Computed values

| Formula | Space group | Case | Method | V/N [Å3/atom] | expt. |
|---|---|---|---|---|---|
| TaNbRh6 | P4/mmm | -3% biaxial strain in the (001) plane | r²SCAN | 14 | - |
| MoRu | Pm3̄m, #221 | - | SCAN | 15 | - |
| SnGe₁₂Si | R3m, #160 | at 2 GPa | r²SCAN | 23 | - |
| CoCu₄Al₇ | Cmm2, #35 | - | EAM (force field) | 15 | - |
| SrNb₂Se₆ | P3̄1m, #162 | - | GGA-PBEsol | 27 | - |
| Cd₅Mg₂Se₇ | R3m, #160 | - | PET-MAD-S 1.6 (machine-learned potential) | 28 | - |
| Ir₂AgCu₃Al₂ | R3m, #160 | -2% biaxial strain in the (0001) plane | r²SCAN | 13 | - |
| FeCoNi₂ | I4/mmm, #139 | -2.4% biaxial strain in the (001) plane | optPBE-vdW | 11 | - |
| Ti₂Au₂AlTl | P4̄m2, #115 | - | DFT-LDA | 19 | - |
| ZrTiO4 | I41md | at 12 GPa | PBEsol+U | 11 | - |
| V₅Ru₃ | P4/mmm, #123 | - | r2SCAN-L | 13 | - |
| pyrochlore KTaO₃ | - | - | LAK | 15 | KTaO3 (Pm-3m): volume 12.69 Å³/atom (298 K, diffraction) |
| Mg₂CdZn₂Se₅ | I4̄m2, #119 | - | WC | 25 | - |
| VMnGa | I4mm, #107 | - | MACE-MPA-0 (machine-learned potential) | 13 | - |
| Hf₆MnAs₂ | P6̄2m, #189 | - | PET-OMat-S (machine-learned potential) | 19 | - |
| TaAg₃ | P6̄m2, #187 | - | r²SCAN | 17 | - |